First-principles data

We ran r²SCAN+U on CsCeCr2O8 (C2/m) and found that its magnetic polarization J is 0.048 T.

We ran r²SCAN+rVV10 on CsSrBrCl2 (P4/mmm) and found that its calculated minimum direct energy gap is 5.52 eV.

When Na3CeZr2Te6 (C2/m) is calculated with r²SCAN+rVV10, the DOS at EF with SOC is 0.40 per eV per atom.

We ran r2SCAN meta-GGA on Pt4Cu (R-3m) and found that its worst-axis ρ0λ is 9.25 ×10⁻¹⁶ Ω m².

We ran r2SCAN meta-GGA on Sn2(PO4)Cl (Ama2) and found that its zz component of the Sn electric-field-gradient tensor in its principal axis system is -17.9 ×10²¹ V/m², its EFG asymmetry parameter η at the Sn site is 0.18, its zz component of the P electric-field-gradient tensor in its principal axis system is 1.11 ×10²¹ V/m², its EFG asymmetry parameter η at the P site is 0.13, its zz component of the Cl electric-field-gradient tensor in its principal axis system is 2.49 ×10²¹ V/m² and its EFG asymmetry parameter η at the Cl site is 0.82.

When Fe3Co4Ir (P4/mmm) is calculated with r2SCAN meta-GGA, the mean atomic volume is 12 Å^3/atom.

When Mg6AlSn (Amm2) is calculated with r2SCAN meta-GGA, the worst-axis ρ0λ is 14.0 ×10⁻¹⁶ Ω m².

When Pt3CuB (R-3m) is calculated with r2SCAN meta-GGA, the ε2^inter(3 eV) is 12 and the ε2^inter(5 eV) is 6.4.

We ran r2SCAN meta-GGA on KBa4Sb3O12 (Im-3m) and found that its Sb 5p orbital occupancy per atom is 1.1, its VBM-referenced center of mass of the occupied Sb 5p partial DOS is -4.13 eV, its O 2p orbital occupancy per atom is 5.2 and its VBM-referenced center of mass of the occupied O 2p partial DOS is -1.68 eV.

When Np2O(PO4)2 (Cmce) is calculated with r2SCAN meta-GGA, the CBM effective mass is 13.00 mₑ.

We ran r²SCAN+rVV10 on Ca4PuTe5 (I4/mmm) and found that its net magnetization is 0.6 μB per atom.

We ran r2SCAN meta-GGA on RuRh2Pt9 (P4/mmm) and found that its absolute value of the spin moment μS at the Ru site (SOC included) is 1.53 μB and its absolute value of the spin moment μS at the Rh site (SOC included) is 0.05 μB.

We ran r2SCAN meta-GGA on TiRuIr2 (P4/mmm) and found that its real permittivity ε′ at 633 nm is 10 and its imaginary part of the dielectric function at 633 nm is 32.

We ran r2SCAN meta-GGA on Cu5AuAl2 (Pbam) and found that its ΔEf is -0.2 eV per atom.

We ran HSE06 hybrid DFT on Li6FeBr6Cl2 (I4/mmm) and found that its calculated minimum direct energy gap is 3.86 eV.

We ran r2SCAN meta-GGA on Ba2CaMg (P4mm) and found that its ωp is 2.29 eV, its Fermi-surface rms average of vF is 3.69 ×10⁵ m/s, its electrical resistivity times electron MFP is 37.9 ×10⁻¹⁶ Ω m², its minimum unscreened plasma frequency is 1.33 eV, its highest plasma frequency ωp in any direction is 2.64 eV and its resistivity–mean free path product along the best axis is 30.2 ×10⁻¹⁶ Ω m².

When Sc2TiRh5Si2 (P4/mbm) is calculated with r2SCAN meta-GGA, the Fermi-level density of states is 0.40 per eV per atom.

We ran r²SCAN+rVV10 on C8H4Br2O2 (C2/c) and found that its mean atomic volume is 13 Å^3/atom. In the lab, it shows a volume of 13.29 Å³/atom (200 K, diffraction).

We ran r2SCAN meta-GGA on Ba2CuSbO6 (I4/mmm) and found that its ε2^inter(3 eV) is 1.1 and its ε2^inter(5 eV) is 1.7.

We ran r2SCAN meta-GGA on MgMn2Se3 (Immm) and found that its band gap pressure coefficient is -42.4 meV/GPa, its calculated volume deformation potential of the band gap aV is 2.99 eV, its calculated volume deformation potential of the minimum direct band gap is 3.47 eV, its volume scaling exponent of the magnetic moment is 0.16 and its bulk modulus of elasticity is 70.4 GPa.

We ran r²SCAN+rVV10 on Ba2AsBr (R-3m) and found that its first-neighbor distance r(Ba–As) is 3.24 Å and its first-neighbor distance r(Ba–Br) is 3.50 Å.

We ran r²SCAN shifted to the HSE06 gap on Ba3Sr(C2O4)4 (P1) and found that its refractive index extrapolated to infinite wavelength is 1.62, its electronic dielectric constant is 2.64, its optical constant n at 589 nm is 1.64, its birefringence Δn at long wavelengths is 0.252, its birefringence at 589 nm is 0.269 and its νd is 51.

When NiPt5 (C2/m) is calculated with r2SCAN meta-GGA, the Ni 3d orbital occupancy per atom is 8.6, the occupied Ni 3d band center relative to the Fermi level is -2.34 eV, the Pt 5d orbital occupancy per atom is 9.0 and the occupied Pt 5d band center relative to the Fermi level is -3.49 eV.

When TiTa6W5 (Immm) is calculated with r2SCAN meta-GGA, the mean net atomic charge of Ti from Bader analysis is 1.12 e, the mean net atomic charge of Ta from Bader analysis is 0.54 e and the mean net atomic charge of W from Bader analysis is -0.87 e.